Calculated properties

| formula | symmetry | system | experimental value | functional | remark | result |
|---|---|---|---|---|---|---|
| Mg₃Ge₃V₂O₁₂ | C2/c | - | - | r2SCAN+U | - | shear modulus of elasticity 41 GPa; Young's modulus E 109 GPa |
| La3PaO7 | Cmcm | - | - | r2SCAN+rVV10 | - | density 7.05 g/cm³; decomposition energy (negative if stable) 20 meV atom⁻¹; cohesion energy 7.47 eV/atom |
| Ca7YCu6O12Cl4 | Amm2 | - | - | r2SCAN+rVV10 | - | maximum on-site magnetic moment 0.39 μB; volume magnetization μ_0M 0.00 T; magnitude of the spin polarization at the Fermi level 0.00 % |
| thallium metavanadate (TlVO₃) | P-1 | - | - | r2SCAN meta-GGA | - | surface energy weighted by Wulff facet area fractions 0.21 J m⁻²; surface area fraction of the dominant form on the equilibrium crystal shape 31 %; flatness of the Wulff polyhedron 1.09; elongation ratio of the Wulff shape 1.7; sphericity (Wulff construction) 0.83; energy of formation for a particle 5 nanometres in size -2.065 eV/atom |
| CdAl₂SiP₄ | Pc | - | - | r2SCAN+rVV10 | - | total magnetic moment per atom 0.00 μB/atom |
| La2AcNi6B6C3 | I4/mmm | - | - | r2SCAN meta-GGA | - | total magnetic moment per atom 0.00 μB/atom |
| LiV₆O₇ | C2/m | - | - | r2SCAN meta-GGA | 91% if the elements aren't told apart | surface area fraction of the dominant form on the equilibrium crystal shape 65 % |
| PbHfN₂ | P-3m1 | - | - | HSE06 hybrid DFT | - | calculated lowest direct bandgap 0.90 eV |
| ordered MgTe₀.₂₅Se₀.₇₅ | R-3m | - | - | DD-r2SCANH with spin-orbit coupling | - | calculated E_g 1.33 eV |
| uranium borocarbide (UBC) | I4₁/amd | - | - | r2SCAN meta-GGA | - | total magnetic moment per atom 0.03 μB/atom |
| GeMoO₅ | P4/n | - | - | r2SCAN+U+rVV10 | - | density 4.91 g/cm³; decomposition energy (negative if stable) 63 meV atom⁻¹ |
| Na₂₃Ag(CN₂)₁₂ | Cm | - | - | derived from HSE06, and from the study of self-trapping (r2SCAN, with the carrier's self-interaction removed) | - | calculated band gap E_g less the depth of the STH state 2.04 eV |
| ordered Ge₀.₂₅Si₀.₇₅ | P-4m2 | - | - | G0W0 from r2SCAN (with r2SCAN's spin-orbit coupling added) | - | minimum vertical band gap from one-shot GW with spin-orbit coupling 1.31 eV; calculated energy difference between the lowest direct and fundamental quasiparticle gaps (G₀W₀ including spin–orbit coupling) 0.28 eV |
| KNaLaNbO₅ | P4/nmm | - | - | r2SCAN meta-GGA | - | total magnetic moment per atom 0.00 μB/atom |
| KLa₈AlTi₃Ta₈O₄₀ | P-1 | - | - | r2SCAN meta-GGA | - | bulk modulus K 42 GPa |
| MgCo₃B₂(11-20) surface | P6/mmm | nonmagnetic calculation | - | r2SCAN meta-GGA | - | surface energy γ 2.71 J m⁻² |
| ScAu2 | I4/mmm | - | formation enthalpy -250.2 kJ/mol, or -0.8644 eV/atom (high-temperature direct synthesis calorimetry) | r2SCAN meta-GGA | - | heat of formation -0.87 eV/atom |
| Ta3Ru8Sn5 | C2/m | - | - | r2SCAN meta-GGA | - | bulk modulus K 187 GPa |
| Rb₂ZnSiH₆ | P6₃mc | - | - | DD-RSH-CAM with spin-orbit coupling | - | calculated E_g 6.04 eV |
| SnGe₁₅Si₈ | P-42m | - | - | r2SCAN meta-GGA | - | total magnetic moment per atom 0.00 μB/atom |
| LuBiO₂ | R-3m | - | - | r2SCAN meta-GGA | - | calculated E_g 0.00 eV |
| gallium selenide (GaSe) | P-62c | - | GaSe (hexagonal, P63/mmc): density 5.03 g/cm³ | r2SCAN+rVV10 | - | density 4.87 g/cm³; decomposition energy (negative if stable) 9 meV atom⁻¹; cohesion energy 3.53 eV/atom |
| magnesium sulfide (MgS) | P6₃/mmc | - | MgS (Fm-3m): cohesive energy 739 kJ/mol, or 3.83 eV per atom (heats of formation); MgS (cubic, Fm-3m): density 2.68 g/cm³ (theoretical density) | r2SCAN meta-GGA | - | density 2.60 g/cm³; decomposition energy (negative if stable) 129 meV atom⁻¹; cohesion energy 3.88 eV/atom |
| cesium aluminum tungstate (CsAlW₂O₈) | Cmcm | - | - | r2SCAN meta-GGA | - | electron polaron level below the CBM 0.91 eV; E_ST (electron) 0.29 eV; E_CBM − E_level for an electron self-trapped on tungsten 0.91 eV |
| BaSnTeO₆ | P312 | - | - | r2SCAN meta-GGA | - | density 5.56 g/cm³; decomposition energy (negative if stable) -33 meV atom⁻¹; cohesion energy 4.69 eV/atom |
| Mg5InAl9Te20 | I-4 | - | - | the study of doping limits (r2SCAN+rVV10, against HSE06's band edges) | - | p-type doping limit above the VBM 0.90 eV; E_C − E_F at the n-type doping limit 0.96 eV; lower of the n-type and p-type doping limits 0.90 eV |
| K2Au3Te3 | R32 | - | - | r2SCAN meta-GGA | - | heat of formation -0.54 eV/atom |
| cadmium hydroxychloride (Cd(OH)Cl) | P6₃mc | - | - | HSE06+D3 | - | total magnetic moment per atom 0.00 μB/atom |
| B1 chromium nitride | - | - | density 6.1 g/cm³ (NaCl type, X-ray density, X-ray powder diffraction), cohesive energy 5.14 eV per atom (NaCl type) | r2SCAN+rVV10 | - | density 6.21 g/cm³; decomposition energy (negative if stable) -326 meV atom⁻¹; cohesion energy 5.20 eV/atom |
| barium bismuthate (BaBiO₃) | P-1 | - | BaBiO3 (C2/m): bulk modulus 157 GPa (high-pressure X-ray diffraction) | GGA-PBEsol | - | bulk modulus K 58 GPa |
| Bi2Rh2O7 | Fd-3m | - | - | SCAN | - | density 9.03 g/cm³; density of states at the Fermi level 0.45 per eV per atom |
| Cs₂HfI₄Br₂ | C2/m | - | - | HSE06 hybrid DFT | - | calculated E_g 3.09 eV |